Ce5Rh4 (Pnma): theory against experiment

### Band gap
| source | value | notes |
|---|---|---|
| expt. | 0 eV | a metal, no gap |
| r2SCAN | 0.00 eV | calculated |

### Volume
| source | value | notes |
|---|---|---|
| expt. | 23.33 Å³/atom | diffraction |
| r2SCAN | 23.07 Å³/atom | calculated |